DFT results

* B1 gadolinium nitride, under 12 GPa pressure: PBEsol+U magnetic moment per atom 3.50 μ_B/atom; vs measured: GdN (Fm-3m) at ambient pressure: saturation moment per atom = 3.5 μB
* WMoSSe3 [P3m1]: DFT (LDA) calculated band gap Eg 0.67 eV
* trigonal tellurium: SevenNet-0 (machine-learned potential) (remark: doubtful: it relaxed to a cell whose proportions differ from the given one's by over 8%) compression modulus 53 GPa; vs measured: bulk modulus = 23.02 GPa (hexagonal)
* BiLiOS [P4/nmm]: vdW-DF-cx compression modulus 72 GPa
* Ga₂TeSe, 2D sheet, uniaxially strained by +4.5% along a shortest lattice vector, transverse dimensions unchanged: DFT (PBE) average nearest-neighbor distance ⟨dNN⟩ 2.545 Å, z_max − z_min of the atomic positions 4.839 Å, shortest Te–X distance (X in the first shell) 2.670 Å, longest Te bond length in the first coordination shell 2.692 Å
* 6H-ZnS [P63mc], -1.6% biaxial strain in the (0001) plane: HSE06@PBE calculated smallest valence-to-conduction band gap at the same k-point 3.448 eV; vs measured: unstrained ZnS (6H, P63mc): band gap = 3.84 eV
* MoReS₂Te₂ [P3m1]: DFT (LDA) DOS within ~0.4 eV of EF 0.443 states/eV per atom
* Ag₂InGaS₄ [I-4], uniaxially strained by -1.6% along [001]: DFT (PBE) calculated band gap Eg 0.64 eV
* W₃MoSe₈ [Pmm2]: PBE+D3(BJ) a-axis lattice constant 3.280 Å, unit-cell edge length b 12.77 Å, unit cell dimension c 5.682 Å, mass density 8.923 g/cm3, average nearest-neighbor distance ⟨dNN⟩ 2.533 Å, shortest Mo–X distance (X in the first shell) 2.530 Å
* zinc blende gallium arsenide: DFT (PBEsol) a-axis lattice constant 5.661 Å, mass density 5.296 g/cm3, average nearest-neighbor distance ⟨dNN⟩ 2.451 Å, shortest As–X distance (X in the first shell) 2.451 Å, longest As bond length in the first coordination shell 2.451 Å; vs measured: a = 5.653 Å (zincblende, table headed low temperature), density = 5.32 g/cm³ (semi-insulating)
* L12 Pd3Fe [Pm-3m]: DFT (PBEsol) cell volume per atom 14.0 Å³ per atom
* ZrGeSiN₄ [Pm]: DFT (PBEsol) (remark: doubtful) directionally averaged hole effective mass (harmonic mean) 1.536 m_e
* Ru₁₁Rh [Amm2], +2.4% (010) biaxial strain: r2SCAN+D3(BJ) calculated band gap Eg 0.00 eV
* GeSb₂Te₄ (GST124), 2D sheet, ε_biax = -1% in plane: PET-OMat-S (machine-learned potential) energy difference ΔE with respect to the unstrained lattice 1.058 meV per atom, mean in-plane 2D stress (positive = tensile) -0.717 N/m
* LaScO₃ (lanthanum scandate) [P3m1]: DFT (LDA) electron band mass 0.94 m_e
* Pb₂ZrTiO₆ (PZT 50/50) [R3m], -1% (0001) biaxial strain: DFT (r2SCAN) a-axis lattice constant 5.677 Å, unit cell dimension c 14.35 Å, mass density 8.078 g/cm3, average nearest-neighbor distance ⟨dNN⟩ 2.050 Å, shortest Ti–X distance (X in the first shell) 1.885 Å, longest Ti bond length in the first coordination shell 2.071 Å
* Zr₂Se₃Te, 2D sheet: DFT (PBEsol) (remark: doubtful: the gap is so narrow that the bands may be inverted) directionally averaged hole effective mass (harmonic mean) 0.226 m_e
* AlN [F-43m], +0.8% biaxial strain in the (001) plane: PET-OMAD-S+D3(BJ) (machine-learned potential) energy difference ΔE with respect to the unstrained lattice 1.125 meV per atom, mean in-plane stress σ∥ (positive = tensile) 2.139 GPa
* Ca₂MnCuO₆ [P4/mmm]: DFT (PBEsol) DOS within ~0.2 eV of EF 0.634 states/eV per atom, degree of spin polarisation around EF 55.16 %, maximum local spin moment 1.991 Bohr magnetons
* CaGaGeH [P3m1], +2% (0001) biaxial strain: DFT (LDA) (remark: doubtful: the gap is so narrow that the bands may be crossed or inverted) calculated smallest valence-to-conduction band gap at the same k-point 0.422 eV
* V3Fe3Sn2 [P-6m2], +3% uniaxial strain along [0001]: DFT (PBE) cell volume per atom 14.9 Å³ per atom
* ScTaO₄ (scandium tantalate) [Pbcn]: DFT (PBE) (remark: doubtful) directionally averaged hole effective mass (harmonic mean) 2.033 m_e
* SnGe₃Se₄ [Pm]: hybrid DFT (HSE06) calculated smallest valence-to-conduction band gap at the same k-point 1.306 eV
* Hf₂TiSiO₈ [Cmm2]: DFT (PBEsol) heat of formation -3.22 eV atom⁻¹
* ZrCuGa₂ [P4/nmm]: DFT (PBEsol) heat of formation -0.40 eV atom⁻¹
* GaAl₂AsSb₂ [Imm2], under 3 GPa pressure: DFT (PBEsol) a-axis lattice constant 4.179 Å, unit-cell edge length b 12.52 Å, unit cell dimension c 5.892 Å, mass density 4.762 g/cm3, average nearest-neighbor distance ⟨dNN⟩ 2.493 Å, shortest Sb–X distance (X in the first shell) 2.602 Å
* rutile germanium dioxide, -1% (001) biaxial strain: revPBE+D3 cell volume per atom 9.8 Å³ per atom; vs measured: unstrained GeO2 (P42/mnm): volume = 9.26 Å³/atom (diffraction)
* InAlCO [P3m1], -1.2% (0001) biaxial strain: DFT (PBEsol) cell volume per atom 13.5 Å³ per atom
* Mo₂SSe₃ [P-3m1], +1.5% (0001) biaxial strain: SevenNet-l3i5+D3(BJ) (machine-learned potential) cell volume per atom 19.9 Å³ per atom
* CuZr [Pm-3m]: DFT (PBEsol) cell volume per atom 16.8 Å³ per atom
* MnNi3 [Pm-3m]: LAK electronic density of states at the Fermi level N(EF) 0.353 states/eV per atom, average electron speed at the Fermi level 5.648 10⁵ m/s, degree of spin polarisation around EF -20.76 %, maximum local spin moment 3.496 Bohr magnetons; vs measured: ordered moment = 3.5 μB (for Mn, neutron diffraction)
* BiMnS₃ [C2/m], +0.75% (010) biaxial strain: r2SCAN+rVV10 calculated smallest valence-to-conduction band gap at the same k-point 0.915 eV